Simulation summary

With HSE06, we obtain for SrAuZnSi$_2$ (I$\bar{4}$m2) a volume of 19.4 Å³/atom.

Calculations on barium zincate (P3$_1$21) with rigid-ion Morse (force field) yield a volume of 17.1 Å³/atom. In experiments on it, the volume is 16.84 Å³/atom (diffraction).

Calculations on Ba$_2$Cu$_3$P (Pmm2) with r²SCAN yield a volume of 24.0 Å³/atom.

Calculations on HfZrVN$_2$ (R3m) with HSE06 yield a volume of 12.5 Å³/atom.

With HSE06, we obtain for La4CuIn3 (Pmm2) (-1% uniaxial strain along [010]) a volume of 31.2 Å³/atom.

With PBEsol+D3, we obtain for Al5P3As2 (Imm2) (at 4 GPa) a volume of 20.2 Å³/atom.

Calculations on BaPdZn3 (I4mm) with HSE06 yield a volume of 22.2 Å³/atom.

Calculations on Ir$_2$Pd$_3$ (C2/m) with r²SCAN yield a volume of 14.6 Å³/atom.